{"compound": "strontium calcium antimonide SrCa2Sb2", "space_group": "P-3m1", "method": "r2SCAN+rVV10", "net magnetization [μ_B/atom]": 0.00}
{"compound": "Y-Pt compound YPt2", "space_group": "Fd-3m", "system": "compare: structure", "method": "PBEsol", "PBEsol equilibrium volume [A^3/atom]": 18.26, "E_f (PBEsol) [eV/atom]": -1.105, "observed": "volume = 18.22 Å³/atom (diffraction)"}
{"compound": "Na-Mg compound Na3Mg", "space_group": "Pm-3m", "method": "PBEsol with the coupling to phonons", "electronic heat capacity coefficient γel [mJ/(mol K²)]": 5.73}
{"compound": "barium gold silicide BaAuSi", "space_group": "P-6m2", "method": "PBEsol", "crystal density [g/cm³]": 7.64, "total density of states (TDOS) at EF [per eV per atom]": 0.71}
{"compound": "Cd2Ge3O8", "space_group": "C2/m", "method": "r2SCAN", "crystal density [g/cm³]": 6.41, "formation energy ΔEcp relative to the most competing phases [meV per atom]": -4, "cohesive energy [eV/atom]": 4.50}
{"compound": "Lu2(O2)F4", "space_group": "P-1", "method": "r2SCAN", "net magnetization [μ_B/atom]": 0.00}
{"compound": "YRuAsO", "space_group": "P4/nmm", "system": "wavelength: 633, thickness: 10", "method": "PBEsol, for the best-conducting or the mean polarisation", "first plasmon energy Ep (best-conducting or mean polarisation) [eV]": 16.91}
{"compound": "Hf2AlGe2", "space_group": "P-3m1", "method": "r2SCAN", "calculated energy band gap [eV]": 0.00}
{"compound": "AgHg2AsI2", "space_group": "I-42d", "method": "r2SCAN+D4", "E_f [eV/atom]": -0.21}
{"compound": "orthorhombic Y3Ge5", "method": "r2SCAN", "volume per atom [A^3/atom]": 21.5}
{"compound": "TaMoSe3Br", "space_group": "P3m1", "method": "r2SCAN+D4", "E_f [eV/atom]": -0.82}
{"compound": "zirconium nickel antimonide Zr3Ni3Sb4", "space_group": "I-43d", "method": "r2SCAN", "E_f [eV/atom]": -0.72}
{"compound": "ordered Mg0.5Cd0.5SiAs2", "space_group": "I-4", "method": "r2SCAN", "optical dielectric constant": 9.90}
{"compound": "lithium gallium bromide LiGaBr4", "space_group": "Cmcm", "method": "rev-vdW-DF2", "E_f [eV/atom]": -1.07}
{"compound": "barium titanium niobium oxide BaTi2Nb2O6", "space_group": "P4/mmm", "method": "r2SCAN+rVV10", "crystal density [g/cm³]": 6.24, "formation energy ΔEcp relative to the most competing phases [meV per atom]": 17, "cohesive energy [eV/atom]": 6.82, "total density of states (TDOS) at EF [per eV per atom]": 0.16}
{"compound": "ordered Mg0.5Cd0.5S", "space_group": "P3m1", "method": "HSE06", "calculated energy band gap [eV]": 3.02}